Computed values

Bi2Sn2Ca(10-11) surface [R-3m, rhombohedral], 7.7 Å film by SOGGA (remark: doubtful: it includes the strain energy of another functional's geometry) → surface energy 0.72 J/m2
VMg5O6(010) surface [C2/m, monoclinic], 4.5 Å film by LDA+U+SOC (remark: doubtful: it includes the strain energy of another functional's geometry) → surface energy 2.34 J/m2
SnPb4Se5(100) surface [Immm, orthorhombic], 4.3 Å film by GAM (remark: doubtful: it includes the strain energy of another functional's geometry) → surface energy 0.10 J/m2
ScGeTe(100) surface [P4/nmm, tetragonal], 9.6 Å film by DFT (PBEsol) (remark: doubtful) → density of states within about 0.2 eV of the Fermi level 0.511 states/eV per atom
GaCu2CaGe(010) surface [Imm2, orthorhombic], 12.2 Å film by HSE03 → work function 3.66 eV
Nb3B2 [P4/mbm, tetragonal], yttrium at the niobium position (6-fold site), 1 in 18 by DFT (PBEsol) → substitution energy 2.34 eV
ZrTa2Si2 [P4/mbm], (101) surface, 9.3 Å film by SOGGA → work function 3.84 eV
CuPdSc2 [P4/mmm, tetragonal] by r2SCAN meta-GGA → volume 17.4 Å³/atom
strontium pyrotantalate [C2/m, monoclinic] by MACE-MPA-0 (machine-learned potential) → volume 18.3 Å³/atom; vs expt.: Sr2Ta2O7 (Cmc21): volume 13.84 Å³/atom (diffraction)
AlZn2SrSi(100) surface [I4mm, tetragonal], 4.2 Å film by HSE12s (remark: doubtful: it includes the strain energy of another functional's geometry) → surface energy 0.93 J/m2
elemental rubidium(001) surface [I4/mmm, tetragonal], 21.3 Å film by MACE-MPA-0 (machine-learned potential) (remark: doubtful) → surface energy 0.05 J/m2
titanium(II) bromide [C2/m, monoclinic], sheet, 1 layer by CHGNet 0.3.0+D3(BJ) (machine-learned potential) → cleavage energy 0.37 J/m2
GaCuSr2 [R3m, rhombohedral] by HSE06 hybrid DFT (remark: doubtful: it includes the strain energy of another functional's geometry) → formation energy -0.24 eV/atom
Zr2Ti2CrN5 [I4/mmm], (110) surface, 6.6 Å film by r2SCAN+rVV10 → density of states within about 0.2 eV of the Fermi level 0.308 states/eV per atom, spin polarisation near the Fermi level 5.75 %, largest spin moment on one atom 3.082 μB
Ni6SrP2 [P4/mmm, tetragonal], neutral nickel vacancy (12-fold site), 36-atom cell by DFT (PBEsol) (remark: doubtful) → net spin moment of the cell 2.339 μB
Cd3SSeTe [P6_3mc, hexagonal] by DFT (PBEsol) → formation energy -0.50 eV/atom
rock-salt titanium(IV) carbide [Fm-3m, cubic], sulfur at the carbon position, 1 in 27 by r2SCAN meta-GGA → lattice constant a 4.353 Å, mean distance from the doped site to its 6 nearest neighbours 2.318 Å, change in volume per atom 1.727 %
triiron silicide(0001) surface [P6_3/mmc, hexagonal], 8.1 Å film by SevenNet-0 (machine-learned potential) → surface energy 1.42 J/m2
RuTlF6 [R-3m], (11-20) surface, 11.6 Å film by HSE06 hybrid DFT → electron affinity 6.40 eV
skippenite (Bi2Se2Te) [R-3m, rhombohedral], chlorine at the tellurium position, 1 in 7 by HSE06+D3(BJ) → theoretical widest gap near the Fermi level 1.086 eV, theoretical gap between filled and empty levels 0.000 eV; vs expt.: undoped Bi2Se2Te (alloy, R-3m): band gap 0.25 eV (ARPES at 10-80 K)
NiTiGe2(101) surface [P4/nmm, tetragonal], 10.1 Å film by DFT (PBEsol) → theoretical band gap 0.00 eV
Ga5As2Sb3 [Cm], neutral As vacancy (site 1 of 2), 30-atom cell, from the pure elements by r2SCAN+D3(BJ)-ATM (remark: doubtful: a label or description may not fit the structure that was computed) → formation energy 3.40 eV
Ge4SeS3 [Pm, monoclinic] by DFT (PBEsol) → volume 19.9 Å³/atom
βII-lithium iron orthosilicate, chromium at the iron position, 1 in 4 by r2SCAN meta-GGA → substitution energy -0.41 eV